Calculated properties

When UWC2 (space group Pnma) is calculated with LDA (VWN), the calculated band gap is 0.00 eV. We ran PET-OMat-S (machine-learned potential) on Fe1 Rh4 Si2 (space group R3̄m) and found that its shear modulus (Hill average) is 79.44 GPa, its Young's modulus (Hill average) is 210.0 GPa, its elastic constant C11 is 302.9 GPa, its elastic constant C12 is 147.7 GPa, its elastic constant C13 is 149.5 GPa and its elastic constant C33 is 270.0 GPa. We ran vdW-DF2 on the neutral In vacancy (11-fold site) in In5 Ir1 Zr1 (space group P4/mmm) (vs. pure elements, 28 atoms/cell) (remark: doubtful: it includes the strain energy of another functional's geometry) and found that its defect formation energy is -0.71 eV. When Te-site Pb (4-fold site) in Ga₂Te₅ (digallium pentatelluride) (space group I4/m) (substitution level 1/20) is calculated with DFT (r2SCAN), the calculated widest gap near the Fermi level is 1.154 eV and the calculated gap between filled and empty levels is 1.154 eV. Experimentally, Ga2Te5 (I4/m) has a smallest direct gap of 1.36 eV (film, optical absorption corrected for scattering).